Calculated properties

According to r²SCAN, monoclinic Al₂SiO₅ (C2/c) has a modulus of elasticity in shear of 156 GPa and an E-modulus of 390 GPa. Experimentally, Al2SiO5 (sillimanite, Pnma) has a shear modulus of 91.5 GPa (single crystal, 298 K, isotropic aggregate value) and a Young's modulus of 236 GPa (single crystal, isotropic average). According to r²SCAN, rhombohedral SnHf₅C₃S (R3m) has a modulus of elasticity in shear of 122 GPa and an E-modulus of 296 GPa. At the GGA-PBE level, cubic LiH (lithium hydride) (Fm3̄m) shows a modulus of elasticity in shear of 42.7 GPa and an E-modulus of 92 GPa. As measured, it has a shear modulus of 36 GPa (isotropic average of measured elastic constants) and a Young's modulus of 76 GPa (polycrystal, 298 K, 7Li isotope, ultrasound). According to r²SCAN+rVV10, orthorhombic PbTl₂O₂ (Cmcm) has a modulus of elasticity in shear of 13 GPa and an E-modulus of 33 GPa. According to r²SCAN, orthorhombic Sn₂EuBaO₆ (Cmmm) has a modulus of elasticity in shear of 90.7 GPa and an E-modulus of 228 GPa. At the r²SCAN level, hexagonal Al₃CuNi₂Sc₃ (P6̄) shows a modulus of elasticity in shear of 41 GPa. At the r²SCAN level, cubic Pd₇Re (Fm3̄m) shows a modulus of elasticity in shear of 76 GPa and an E-modulus of 203 GPa. At the r²SCAN level, monoclinic Al₂Si₂O₇ (C2/m) shows a modulus of elasticity in shear of 75.9 GPa and an E-modulus of 202 GPa. At the r²SCAN level, rhombohedral Be₄RbSb₃ (R3̄m) shows a modulus of elasticity in shear of 25 GPa and an E-modulus of 63 GPa. According to GGA-PBE, cubic Ru₂TaTi (Fm3̄m) has a modulus of elasticity in shear of 77.9 GPa and an E-modulus of 210 GPa. At the r²SCAN level, triclinic Li₂TiSiO₅ (lithium titanium silicate) (P1̄) shows a modulus of elasticity in shear of 47 GPa and an E-modulus of 118 GPa. According to GGA-PBE, tetragonal Os₄CaB₄ (P4₂/n) (spin-unpolarized) has a modulus of elasticity in shear of 84 GPa and an E-modulus of 226 GPa. According to r²SCAN, trigonal RbInMo₂O₈ (rubidium indium molybdate) (P3̄) has a modulus of elasticity in shear of 13.7 GPa and an E-modulus of 30 GPa. At the GGA-PBE level, cubic Au₂ZrMg (Fm3̄m) shows a modulus of elasticity in shear of 34 GPa and an E-modulus of 94 GPa. According to r²SCAN, rhombohedral MnSnO₃ (manganese metastannate) (R3c) has a modulus of elasticity in shear of 80 GPa and an E-modulus of 209 GPa. According to GGA-PBE, MoB (I41/amd) has a modulus of elasticity in shear of 203.3 GPa and an E-modulus of 501 GPa. In experiments on it, the Young's modulus is 345 GPa (α, 298 K). According to GGA-PBE, orthorhombic Cu₃Lu (Cmcm) (spin-unpolarized) has a modulus of elasticity in shear of 32 GPa and an E-modulus of 87 GPa. According to r²SCAN, orthorhombic FeReB (Pnma) has a modulus of elasticity in shear of 135.6 GPa and an E-modulus of 352 GPa. According to r²SCAN, tetragonal BaAgSF (P4/nmm) has a modulus of elasticity in shear of 27 GPa and an E-modulus of 69 GPa. At the r²SCAN level, monoclinic MgGaO₅P (C2/m) shows a modulus of elasticity in shear of 54 GPa and an E-modulus of 135 GPa. At the r²SCAN+rVV10 level, rhombohedral PdSrF₆ (R3̄) shows a modulus of elasticity in shear of 9 GPa and an E-modulus of 24 GPa. According to r²SCAN, tetragonal Sn₄RhLi (I4/mcm) has a modulus of elasticity in shear of 48 GPa and an E-modulus of 119 GPa. At the r²SCAN level, orthorhombic LuSbO₄ (Cmc2₁) shows a modulus of elasticity in shear of 80 GPa and an E-modulus of 202 GPa. At the GGA-PBE level, orthorhombic Ru₃O₅F (Pmn2₁) shows a modulus of elasticity in shear of 85 GPa and an E-modulus of 228 GPa.